Calculated properties

monoclinic Cd2MgTe3 [Cc] by r2SCAN with the gap of HSE06, with independent particles => optical constant k of the film at 193 nm 2.02, refractive index n of the film at 193 nm 2.09
monoclinic Ba3Ge2N2 [P21/m] by r2SCAN+rVV10 => bulk resistivity times mean free path, ρ0λ 56.1 10⁻¹⁶ Ω m², resistivity times electron mean free path along the axis where the product is smallest 19.7 10⁻¹⁶ Ω m², current spin polarization P (majority minus minority) 0.00 %
orthorhombic CaO10P2V2 [Fdd2] by r2SCAN+U (remark: the magnetic order is undecided) => maximum on-site magnetic moment 0.75 μ_B, volume magnetization μ0M 0.14 T, energy of the lowest non-ferromagnetic order relative to the ferromagnetic state 0.0 meV per magnetic atom [expt.: ordered moment 0.9 μB (powder, for V, 1.8 K, saturation magnetization per V)]
orthorhombic CuNaSe3Zr [Pnma] by r²SCAN => density 5.10 g/cc, E_hull (compound itself excluded from the hull) -25 meV/atom, E_coh 4.29 eV/atom